Computed values

AlB<sub>3</sub>N<sub>4</sub> (#44), under 1.5 GPa pressure; PET-OMat-S+D3(BJ) (machine-learned potential); volume per atom 10 Å³ per atom
Hg<sub>6</sub>S<sub>4</sub>SeTe (#156); DFT-PBEsol; volume per atom 27 Å³ per atom
Mn<sub>3</sub>Ni<sub>3</sub>Ge<sub>2</sub> (#166); DFT-PBE; volume per atom 12 Å³ per atom
Pt<sub>2</sub>ZnAg (#123), biaxial ε<sub>∥</sub> = -2%, (001) plane; MACE-MPA-0 (machine-learned potential); volume per atom 15 Å³ per atom
MoSTe (#164); DFT (LDA); volume per atom 21 Å³ per atom
zinc-blende mercuric selenide, biaxial ε<sub>∥</sub> = -2.4%, (111) plane; r²SCAN+rVV10; volume per atom 29 Å³ per atom [experiment: unstrained HgSe (F-43m): volume = 28.15 Å³/atom (diffraction)]
TiTaVSi<sub>6</sub> (#3); DFT-r2SCAN; volume per atom 14 Å³ per atom
fcc iron; CHGNet 0.3.0 (machine-learned potential) (remark: not the ground state); volume per atom 11 Å³ per atom [experiment: volume = 11.89 Å³/atom (diffraction)]
Pb3ZrTi2O9 (Cmmm); MACE-MPA-0 (machine-learned potential); volume per atom 13 Å³ per atom
ordered In<sub>0.5</sub>Al<sub>1.5</sub>O<sub>3</sub> (#146); DFT-r2SCAN; volume per atom 9 Å³ per atom
La<sub>2</sub>Ag<sub>3</sub>Pd<sub>3</sub>Al<sub>4</sub> (#38), biaxial ε<sub>∥</sub> = -2.4%, (100) plane; PET-MAD-S 1.6 (machine-learned potential); volume per atom 19 Å³ per atom
CaMgSeTe (#160); DFT-PBE; volume per atom 27 Å³ per atom
rhombohedral Sb2Se3 (R-3m); PET-OMat-S+D3(BJ) (machine-learned potential); volume per atom 26 Å³ per atom [experiment: Sb2Se3 (Pnma): volume = 27.09 Å³/atom (diffraction)]
Al<sub>2</sub>CS (#160); DFT-PBEsol; volume per atom 15 Å³ per atom
Mg<sub>3</sub>CdGe<sub>2</sub>Si<sub>2</sub>N<sub>8</sub> (#1); DFT-r2SCAN; volume per atom 12 Å³ per atom
Ag<sub>3</sub>Cu<sub>3</sub>SnSb (#25), biaxial ε<sub>∥</sub> = +1%, (001) plane; PET-OMAD-S (machine-learned potential); volume per atom 16 Å³ per atom
La2BiAlO6 (Fm-3m); DFT-r2SCAN; volume per atom 14 Å³ per atom
LiNa<sub>2</sub>CuSe<sub>2</sub> (#187); DFT-r2SCAN; volume per atom 20 Å³ per atom
Al<sub>3</sub>SbAs<sub>2</sub> (#44); DFT-PBEsol; volume per atom 25 Å³ per atom
SiGe5N8 (Pm), +0.8% biaxial strain in the (001) plane; DFT-r2SCAN; volume per atom 12 Å³ per atom
anatase-type stannic oxide (#141), biaxial ε<sub>∥</sub> = -3%, (100) plane; PET-OMAD-S (machine-learned potential); volume per atom 13 Å³ per atom [experiment: unstrained SnO2 (P42/mnm): volume = 11.92 Å³/atom (diffraction)]
K2NaNb3O9 (P3m1); DFT-PBEsol; volume per atom 13 Å³ per atom
ordered Sn<sub>0.875</sub>Si<sub>0.125</sub> (#215); MACE-MPA-0 (machine-learned potential); volume per atom 33 Å³ per atom
BaCaPb<sub>2</sub>O<sub>6</sub> (#123); SevenNet-l3i5 (machine-learned potential); volume per atom 16 Å³ per atom